hybrid DFT (HSE06) run on TlGaCl2F4 (C2/m) finished: calculated smallest direct gap = 2.742 eV
rev-vdW-DF2 run on ScZrRuAu (P4mm, No. 99) finished: density of states within about 0.2 eV of the Fermi level = 0.785 states/eV per atom
PET-MAD-S 1.6 (machine-learned potential) run on Cu2GaAlS3Se (P1), on the lattice of Cu2InAlS3Se (remark: without LO-TO splitting) finished: highest zone-center phonon = 381 cm-1
r2SCAN+rVV10 run on PtTeI2 (P21/m, No. 11) finished: mean distance from the I site to its first shell of neighbours = 2.761 Å
DFT (PBEsol) run on Ta2Ru3 (I4/mmm, No. 139) finished: resistivity times mean free path, ρλ (along c) = 40.00 10⁻¹⁶ Ω m²
DFT-LDA run on Hg5Se4Te (R3m, No. 160), [0001] axis strained uniaxially by -2.4% finished: volume = 29.2 Å³/atom
r2SCAN+D3(BJ) run on orthorhombic SiS2, [010] axis strained uniaxially by -0.75% finished: volume = 24.1 Å³/atom [measured: unstrained SiS2 (Ibam): volume = 24.65 Å³/atom (diffraction)]
PET-MAD-S 1.6 (machine-learned potential) run on BGa3P3Sb (P3m1, No. 156) finished: lowest optical phonon at the zone centre (negative if imaginary) = 47.95 cm⁻¹
HSE12s run on Rh3Al (P4/mbm, No. 127), lattice fixed to that of Pd3Al finished: calculated band gap = 0.00 eV
evGW0@r2SCAN run on Cs2CdZnF6 (Fm-3m, No. 225) finished: calculated smallest direct gap = 7.280 eV
hybrid DFT (HSE06) run on La3Cd2 (I4/mmm, No. 139) (remark: without LO-TO splitting) finished: highest zone-center phonon = 102 cm-1
DFT (r2SCAN) run on AgZn5 (P-62m, No. 189) finished: lattice constant a = 4.816 Å, lattice constant c = 4.332 Å, density = 8.296 g/cm³, mean distance to the nearest neighbour = 2.687 Å
r2SCAN+SOC run on La2Pt2SbAs (C2/m) (remark: doubtful: the cell and its end members may not have kept one structure) finished: energy of mixing from LaPtAs and LaPtSb in the P63/mmc structure = 7.853 meV/atom
r2SCAN+rVV10 run on Na2PtSe2 (Cmc21, No. 36), [010] axis strained uniaxially by +1.2% finished: calculated smallest direct gap = 1.644 eV
TASK run on HgZn4S3Te2 (Imm2, No. 44) finished: hole mass (harmonic mean over directions) = 0.523 m_e
DFT (PBEsol) run on BaVN3 (Cmcm) finished: density of states within about 0.4 eV of the Fermi level = 0.232 states/eV per atom